First-principles data

Task: estimate the HSE result for beta-WB (space group Cmcm) (+1.2% uniaxial strain parallel to [010]).
Answer: density of states N(E) averaged over approximately EF ± 0.2 eV 0.332 states/eV per atom, mean Fermi velocity ⟨vF⟩ 7.677 10⁵ m/s, E(ε) − E(0) 1.702 meV atom⁻¹ and uniaxial stress σ (positive in tension) 4.302 GPa

Q: What does GGA-PBEsol give for LiVF6 (space group C2/m) (-2.4% uniaxial strain along [001])?
A: The E(ε) − E(0) is 0.551 meV atom⁻¹ and the uniaxial stress σ (positive in tension) is -0.551 GPa.

Q: What does DFT-LDA give for cubic Ca₂AuAs (space group Fm3̄m)?
A: The E_f is -1.0 eV per atom.

Task: estimate the PET-OMAD-S (machine-learned potential) result for MgCdZn2Te4 (space group P-42m).
Answer: E_f -0.5 eV per atom

Task: estimate the r²SCAN result for tetragonal LaSc₃N₄ (space group P4/mmm) (using the YSc₃N₄ cell parameters).
Answer: density of states N(E) averaged over approximately EF ± 0.2 eV 0.135 states/eV per atom

Task: estimate the SOGGA11-X result for rhombohedral YTlTe₂ (space group R3̄m).
Answer: computed band gap Eg 2.6 eV

Q: What does r²SCAN give for rhombohedral ordered Zn₀.₅Cd₀.₅Se₀.₅Te₀.₅ (space group R3m)?
A: The a is 4.305 Å, the unit-cell parameter c is 21.49 Å, the mass density is 5.553 g/cm3, the mean distance to the closest neighbouring atom is 2.606 Å and the mean Zn–neighbor distance (4 nearest neighbors) is 2.591 Å.

Q: What does PET-OMat-S (machine-learned potential) give for tetragonal TiNbMoZn (space group P4mm) (-1% uniaxial strain parallel to [001]) (remark: without LO-TO splitting)?
A: The ω_max(Γ) is 261 cm-1.

Q: What does rVV10 give for monoclinic Bi₃SbSe₆ (space group Pm)?
A: The volume per atom is 30 Å^3/atom.

In the lab, ZnSiAs2 (chalcopyrite, I-42d) shows a smallest direct gap of 2.13 eV (300 K, A transition, pseudodirect material).
Q: What does optB88-vdW give for orthorhombic ZnSiAs₂ (space group Pna2₁)?
A: The computed direct band gap is 1.280 eV.

Task: estimate the SOGGA11 result for orthorhombic ordered Pd₃In₁.₅Ga₀.₅Ti (space group Cmmm).
Answer: E_f -0.6 eV per atom

Task: estimate the r²SCAN result for rhombohedral Sc₄Au₃In (space group R3̄m) ((101̄0) in-plane biaxial strain of -1%).
Answer: a 4.865 Å, unit-cell parameter c 23.52 Å, mass density 9.247 g/cm3, mean distance to the closest neighbouring atom 2.870 Å, shortest Sc–neighbor distance in the first coordination shell 2.801 Å and maximum distance from Sc to its first-shell neighbors 3.629 Å

Q: What does r2SCAN+rVV10 give for orthorhombic MoV₃C₄ (space group Pmm2)?
A: The density of states N(E) averaged over approximately EF ± 0.2 eV is 0.686 states/eV per atom.

Q: What does GGA-PBEsol give for tetragonal TaMoVCrC₂ (space group P4mm) (-2% uniaxial strain parallel to [110])?
A: The lowest optical phonon frequency at Γ (imaginary shown as negative) is 141.0 cm-1.

Task: estimate the GGA-PBEsol result for In3Ga2AlP6 (space group C222).
Answer: bulk elastic modulus 75 GPa

Task: estimate the r²SCAN result for hexagonal Sc₃NiAl₃Si₂ (space group P6̄2m).
Answer: a 6.565 Å, unit-cell parameter c 3.960 Å, mass density 3.715 g/cm3 and mean distance to the closest neighbouring atom 2.585 Å

Q: What does B1WC give for LT-ZrMo₂O₈ ((001) plane strained biaxially by +1.6%, remaining dimensions unchanged)?
A: The computed direct band gap is 4.746 eV.

Task: estimate the PET-OMAD-S (machine-learned potential) result for cubic Pd₇Zn (space group Fm3̄m).
Answer: E_f -0.2 eV per atom

Task: estimate the LDA (VWN) result for tetragonal ZnLa₂ (space group P4/mmm).
Answer: density of states N(E) averaged over approximately EF ± 0.2 eV 1.266 states/eV per atom

As measured, unstrained BaTiO3 (R3m) has a highest zone-centre phonon of 522 cm⁻¹ (single crystal, Raman scattering).
Q: What does GGA-PBEsol give for rhombohedral BaTiO₃ (space group R3m) (-1.6% uniaxial strain parallel to [11̄00]) (remark: without LO-TO splitting)?
A: The ω_max(Γ) is 516 cm-1.

Task: estimate the rVV10 result for monoclinic ordered MgTaI₀.₅Br₃.₅ (space group Cm).
Answer: computed band gap Eg 0.0 eV

Task: estimate the OFR2 result for BaZr2As2 (space group I4/mmm).
Answer: density of states N(E) averaged over approximately EF ± 0.2 eV 0.792 states/eV per atom

Task: estimate the r²SCAN result for GaAlAsSb (space group Pmc21).
Answer: volume per atom 26 Å^3/atom

Task: estimate the PBEsol+DMFT result for orthorhombic TiGaSi (space group Cmcm) ((001) in-plane biaxial strain of -2.4%).
Answer: largest persistent d-electron local moment in the paramagnet 0.110 Bohr magnetons, largest instantaneous d-electron local moment 1.635 Bohr magnetons and quasiparticle mass enhancement 1.119

Task: estimate the r²SCAN result for Cd4SnGeO8 (space group C2/m).
Answer: lowest optical phonon frequency at Γ (imaginary shown as negative) 63.37 cm-1

Q: What does MGGAC give for rhombohedral CaZrF₆ (space group R3̄)?
A: The computed direct band gap is 7.867 eV.

Task: estimate the GGA-PBEsol result for triclinic RbCdYBr₅Cl (space group P1) (remark: without LO-TO splitting).
Answer: ω_max(Γ) 248 cm-1

Q: What does HSE give for tetragonal In₃BP₄ (space group P4̄m2)?
A: The computed direct band gap is 1.017 eV.

Q: What does PET-OMAD-S (machine-learned potential) give for anti-CdI2-type Ti₂O?
A: The bulk elastic modulus is 180 GPa.

Task: estimate the GGA-PBEsol result for orthorhombic HfGe₂ (space group Cmcm) (+2% uniaxial strain parallel to [001]).
Answer: density of states N(E) averaged over approximately EF ± 0.2 eV 0.268 states/eV per atom, E(ε) − E(0) 3.476 meV atom⁻¹ and uniaxial stress σ (positive in tension) 3.294 GPa

Task: estimate the r²SCAN result for rhombohedral CdGa₄Sb₄Se (space group R3m) (remark: without LO-TO splitting).
Answer: ω_max(Γ) 242 cm-1

Experimentally, NbSi2 (P6222) has a volume of 14.60 Å³/atom (diffraction).
Q: What does GGA-PBEsol give for C54 NbSi₂ (space group Fddd)?
A: The volume per atom is 14 Å^3/atom.